Computed values

Compound	Space group	Case	Method	Remark	Result	expt.
NaKGeF<sub>6</sub>	F-43m	substitutional oxygen on the fluorine site, 4.17% O substitution	HSE06@PBE	doubtful	calculated widest gap near the Fermi level 3.874 eV	-
GeSb<sub>2</sub>S<sub>2</sub>Te<sub>2</sub>	R3m	-	LDA	-	calculated widest gap near the Fermi level 0.300 eV; calculated gap between filled and empty levels 0.300 eV	-
KCrS2	R-3m	-	mBJ	-	calculated widest gap near the Fermi level 2.330 eV; calculated gap between filled and empty levels 2.330 eV	-
CsAs4F13	I-4	-	LDA	-	calculated widest gap near the Fermi level 5.222 eV; calculated gap between filled and empty levels 5.222 eV	-
hexagonal trisodium bismuthide	P6<sub>3</sub>/mmc	-	r²SCAN	-	calculated widest gap near the Fermi level 0.299 eV; calculated gap between filled and empty levels 0.299 eV	Na3Bi (6-layer polytype, P63/mmc): band gap = 0.07 eV (film, 4 layers, 4.5 K, scanning tunnelling spectroscopy)
rock-salt silver monochloride	Fm-3m	substitutional magnesium on the silver site, 1/16 substitution	LDA	-	calculated widest gap near the Fermi level 0.614 eV; calculated gap between filled and empty levels 0.000 eV	undoped AgCl (Fm-3m): band gap = 3.2 eV (298 K)
AlInSc<sub>3</sub>N<sub>5</sub>	Cm	substitutional hafnium on the scandium site (site 1 of 3), 1/9 substitution	revPBE	-	calculated widest gap near the Fermi level 1.147 eV; calculated gap between filled and empty levels 0.000 eV	-
GaScY<sub>2</sub>N<sub>4</sub>	R-3m	-	r2SCAN+rVV10	-	calculated widest gap near the Fermi level 0.968 eV; calculated gap between filled and empty levels 0.968 eV	-
Sn<sub>4</sub>S<sub>5</sub>Se<sub>3</sub>	P1	substitutional phosphorus on the sulfur site (site 5 of 5), 1/10 substitution	HSE03	-	calculated widest gap near the Fermi level 0.411 eV; net spin moment of the cell 1 μB; largest spin moment on one atom 0.249 μB	undoped SnS1.25Se0.75 (alloy, P-3m1): optical gap = 1.71 eV (300 K, piezoreflectance)
rhombohedral Sb2Te3	R-3m	-	r2SCAN+D3(BJ)	-	calculated widest gap near the Fermi level 0.287 eV; calculated gap between filled and empty levels 0.287 eV	band gap = 0.28 eV
CdZnTe<sub>2</sub>	P-4m2	-	LDA	-	calculated widest gap near the Fermi level 0.892 eV; calculated gap between filled and empty levels 0.892 eV	-
Zn<sub>2</sub>HgMgS<sub>4</sub>	P3m1	-	HSE06	-	calculated widest gap near the Fermi level 1.951 eV; calculated gap between filled and empty levels 1.951 eV	-
aluminium arsenide	-	neutral copper at an interstitial site, 54 atoms per supercell	r²SCAN	-	calculated widest gap near the Fermi level 1.526 eV; calculated gap between filled and empty levels 0.000 eV	undoped AlAs (F-43m): band gap = 2.16 eV (approximate)
LaKO<sub>2</sub>	R-3m	neutral lanthanum self-interstitial, 28 atoms per supercell	SCAN	-	calculated widest gap near the Fermi level 3.351 eV; calculated gap between filled and empty levels 0.324 eV	-
WMo3S8	P-6m2	Br substituting for S (site 4 of 4), 1 in 24	LDA	doubtful	calculated widest gap near the Fermi level 0.410 eV	-
Al<sub>2</sub>InP<sub>2</sub>As	P3m1	substitutional tellurium on the arsenic site, 1/9 substitution	PBE	-	calculated widest gap near the Fermi level 1.384 eV; calculated gap between filled and empty levels 0.000 eV	-